Ba2La2O5 (space group P4/mmm, No. 123) was studied in HSE06, where its mean atomic volume equals 20.4 Å^3/atom.

Within rev-vdW-DF2, MoW2Se3Te3 (space group P3m1, No. 156) is found to have a mean atomic volume of 23.0 Å^3/atom.

HfTiNi2Si2 (space group Amm2, No. 38) (ε_biax = +1.5% in the (001) plane) was studied in SevenNet-l3i5 (machine-learned potential) (remark: doubtful: it relaxed to a cell whose proportions differ from the given one's by over 8%), where its mean atomic volume equals 14.6 Å^3/atom.

Within HSEsol, bismuth-IV is found to have a mean atomic volume of 30.5 Å^3/atom. Experimentally, Bi (R-3m) has a volume of 35.07 Å³/atom (78 K, diffraction).

Within SevenNet-0 (machine-learned potential), La2Pd4GeSb3 (space group P-4m2, No. 115) is found to have a mean atomic volume of 22.4 Å^3/atom.

Within vdW-DF-cx, GeHfO3 (space group R3m) is found to have a mean atomic volume of 14.0 Å^3/atom.

MgScNO (space group Pbcm, No. 57) (at a pressure of 6 GPa) was studied in PBEsol, where its mean atomic volume equals 11.8 Å^3/atom.

ordered CuI0.75Cl0.25 (space group P-43m, No. 215) (ε_biax = -0.5% in the (001) plane) was studied in PET-OMAD-S+D3(BJ) (machine-learned potential), where its mean atomic volume equals 23.3 Å^3/atom.

NiPd7B4 (space group Cm, No. 8) (uniaxial [001] strain of -2.4%) was studied in PBEsol, where its mean atomic volume equals 12.0 Å^3/atom.

Within HSEsol, CsCl-type tin telluride (at a pressure of 2 GPa) is found to have a mean atomic volume of 26.5 Å^3/atom. Measurements on SnTe (Fm-3m) at ambient pressure find a volume of 31.11 Å³/atom (diffraction).

In4BiS3 (space group I4/mmm, No. 139) (at a pressure of 1.5 GPa) was studied in PET-OMAD-S (machine-learned potential), where its mean atomic volume equals 23.3 Å^3/atom.

Within SevenNet-l3i5 (machine-learned potential), CsLuCl2Br2 (space group R3m) (at 1 GPa) is found to have a mean atomic volume of 33.2 Å^3/atom.

MnFe4Pd2Ni (space group P4/mmm, No. 123) (uniaxial [100] strain of +1.2%) was studied in PBEsol, where its mean atomic volume equals 12.4 Å^3/atom.

MgMn2NbO6 (space group P1, No. 1) was studied in r2SCAN, where its mean atomic volume equals 10.9 Å^3/atom.

C2N4O4Te3 (space group C2/c, No. 15) (uniaxial [100] strain of +3%) was studied in HSE06+D3, where its mean atomic volume equals 19.2 Å^3/atom.

Within TPSSh, BeHg3S4 (space group P-43m) is found to have a mean atomic volume of 22.9 Å^3/atom.